r2SCAN meta-GGA gives Cu5O7 (C2/c) a formation energy of -0.6 eV per atom.
r2SCAN meta-GGA gives InCu6 (P-3m1) a formation energy of 0.0 eV per atom.
r2SCAN meta-GGA gives PaRbN2 (R-3m) a density of 7.56 g/cm³, an energy above competing phases of -49 meV/atom and a cohesive energy of 5.53 eV/atom.
r2SCAN meta-GGA predicts that Ta2Al2ScAuBa6O18 (Immm) has a calculated band gap of 1.4 eV.
HSE06 hybrid DFT predicts that ordered Hg0.25Zn0.75Se (I-42m) has a calculated band gap of 1.7 eV.
r2SCAN meta-GGA predicts that In7Ge3 (I-4m2) has a net magnetic moment of 0.0 μB per atom.
r2SCAN meta-GGA gives Fe8NiPt7 (P4/mmm) a shear modulus of 87 GPa and a Young's modulus of 230 GPa.
HSE06 hybrid DFT predicts that α-niobium oxyphosphate has a calculated least direct gap of 5.20 eV.
r2SCAN+rVV10 predicts that Th5AuSiAs3 (Imm2) has a net magnetic moment of 0.0 μB per atom.
PBEsol+DMFT at 600 K with no U on the anions and a fixed double counting, paramagnetic predicts that Ni2CuSr4LiN4 (Cmmm) (double counting: fixed, bands: pbesol, kelvin: 600) has a paramagnet's gap by DMFT of 0.0 eV, a paramagnet's largest lasting local moment along one axis by DMFT of 0.68 μB and a largest instantaneous local moment along one axis by DMFT of 1.08 μB.
r2SCAN meta-GGA predicts that IrRuO3 (P21/m) has a volume of 12 Å³ per atom.
r2SCAN+U gives SrBiCdFeO6 (Pc) a formation energy of -1.7 eV per atom.
r2SCAN+rVV10 gives ZrCr2ZnSe6 (Cm) a volume of 22 Å³ per atom.
HSE06 hybrid DFT gives MnBiO2F (Cm) a calculated least direct gap of 2.22 eV.
r2SCAN+rVV10 gives Co2BPSe6 (P-1) a density of 5.56 g/cm³, an energy above competing phases of -17 meV/atom and a cohesive energy of 3.94 eV/atom.
When SnLi2S3 (C2/c) is measured, the volume is 18.06 Å³/atom (296 K, diffraction). r2SCANh predicts that SnLi2S3 (C2/c) has a volume of 18 Å³ per atom.